Calculated properties

crystal & space group & case & method & cell volume per atom [Å3/atom] & measured \\
\hline
C$_{6}$H$_{6}$N$_{2}$O$_{2}$Te & P$\bar{1}$, No. 2 & ε$_{biax}$ = -2% in the (001) plane & rVV10 & 11 & - \\
AgNi & P4/mmm, No. 123 & - & EAM (force field) & 15 & - \\
TiBr2I2 & Cmmm & - & r2SCAN+D3(BJ) & 32 & - \\
C$_{12}$H$_{10}$Cl$_{2}$HgN$_{2}$O$_{4}$ & P$\bar{1}$, No. 2 & under 1 GPa pressure & HSE06+D3 & 11 & C12H10Cl2HgN2O4 (P-1) at ambient pressure: volume = 11.63 Å³/atom (298 K, diffraction) \\
Nb2Pd & Fmmm & - & HSE06 & 17 & - \\
MgY$_{3}$Ga$_{2}$ & P4/mmm, No. 123 & - & PBEsol & 23 & - \\
Cd$_{6}$Ni & R$\bar{3}$, No. 148 & - & LDA & 18 & - \\
BeHg$_{4}$S$_{5}$ & P3m1, No. 156 & - & PBEsol & 23 & - \\